Simulation summary

1. Y2MgS4 [Cmc21, orthorhombic]: DFT-HSE06 net magnetization 0.00 μB/atom
2. U3MnSb5 [P63/mcm]: DFT-r2SCAN net magnetization 1.34 μB/atom
3. ThOs3B2 [P6/mmm, hexagonal]: DFT-r2SCAN E_f -0.40 eV/atom
4. CsSnCl3 [R3m, rhombohedral]: the Wannier-Mott model (on r²SCAN's masses and permittivity) calculated electron–hole binding energy counted in the optical gap E_opt 0.10 eV
5. MnPtReO7 [C2/m, monoclinic]: DFT-r2SCAN calculated VBM–CBM gap 1.02 eV
6. cubic perovskite TlNiF3 [Pm-3m], transition: Néel: r²SCAN+U fit to orders θ_CW (fit to energies of magnetic configurations) -241 K, magnon bandwidth from energy mapping 57 meV, spin-wave velocity v_sw from exchange constants fitted to different magnetic orders 20.6 km s⁻¹
7. NaLaZn2Ge2 [P-3m1]: DFT-r2SCAN calculated VBM–CBM gap 0.00 eV
8. ZrSiO4 [I41/amd, tetragonal]: DFT-HSE06 calculated minimum direct energy gap 6.78 eV
9. C6H3N2Br5 [P1, triclinic]: PBE+D3 calculated VBM–CBM gap 1.98 eV
10. Ni3(BO3)2 [Pnnm, orthorhombic]: DFT-r2SCAN (remark: the magnetic order is undecided) maximum on-site magnetic moment 1.67 μ_B
11. K3OsN3 [Cmcm]: DFT-r2SCAN E_f -0.29 eV/atom
12. CsBaBi [F-43m, cubic]: r²SCAN+rVV10 rigidity modulus 5 GPa, E 14 GPa
13. MnFeCl2F4 [P-421m, tetragonal]: r²SCAN+U crystal density 3.52 g cm⁻³
14. MnF4 [I41md, tetragonal]: DFT-PBE maximum on-site magnetic moment 2.25 μ_B, saturation magnetisation μ_0M_s 0.57 T, E(lowest non-FM order) − E(FM) 1 meV per magnetic atom
15. ScTaNi2Sn2 [P-4m2, tetragonal]: DFT-r2SCAN crystal density 8.80 g cm⁻³, decomposition energy ΔE_d (compound minus competing phases) 40 meV/atom, cohesive energy 5.14 eV/atom, total DOS at the Fermi energy 0.16 per eV per atom
16. tetragonal YOCl [P4/nmm, tetragonal]: DFT-HSE06 calculated minimum direct energy gap 6.43 eV
17. WCoB [Pnma, orthorhombic]: DFT-r2SCAN mean atomic volume 10.1 Å³/atom [lab value: volume = 10.20 Å³/atom (diffraction)]
18. Sc2MnOs [Fm-3m]: DFT-r2SCAN maximum on-site magnetic moment 3.92 μ_B, saturation magnetisation μ_0M_s 0.00 T, unsigned degree of spin polarisation at E_F 0.0 %, E(lowest non-FM order) − E(FM) -27.3 meV per magnetic atom
19. hexagonal Na3P: r²SCAN+rVV10 E_f -0.46 eV/atom [lab value: formation enthalpy = -32 kcal/mol (Na3As type)]
20. RbCuCdS2 [I-4m2, tetragonal]: DFT-r2SCAN calculated VBM–CBM gap 1.31 eV
21. Zr2ZnGa2 [Fdd2, orthorhombic]: DFT-r2SCAN rigidity modulus 77 GPa, E 190 GPa
22. BaS·6H2O [Pmm2, orthorhombic]: r²SCAN+rVV10 mean atomic volume 8.7 Å³/atom
23. FrAlHBr3 [P21/c, monoclinic]: HSE06+D3 mean atomic volume 31.6 Å³/atom
24. LuHfCo6B4 [P6/mmm]: DFT-r2SCAN mean atomic volume 10.2 Å³/atom